DFT results

Li2InGa2 (space group No. 166) was studied in PBE, where its volume equals 18.8 Å³/atom.
Sr3Ru(CN)4 (space group Cm) was studied in r2SCAN+rVV10, where its volume equals 16.8 Å³/atom.
Within r2SCAN, HgHfF6 (space group No. 148) is found to have a volume of 16.2 Å³/atom.
Within r2SCAN, Li3Sc(BO3)2 (space group P21/c) is found to have a volume of 9.7 Å³/atom. Experimentally, Li3Sc(BO3)2 (P21/c) has a volume of 9.69 Å³/atom (293 K, diffraction).
Ba2Rh2I (space group No. 194) was studied in r2SCAN, where its volume equals 32.6 Å³/atom.
Within r2SCAN, HoZnCH (space group No. 129) is found to have a volume of 11.6 Å³/atom.
Within r2SCAN, Lu(BF4)F2 (space group No. 61) is found to have a volume of 13.3 Å³/atom.
rhombohedral BiFeO3 (space group R3c) was studied in r2SCAN+U, where its volume equals 12.5 Å³/atom. In the lab, BiFeO3 (R3c) shows a volume of 12.46 Å³/atom (298 K, diffraction).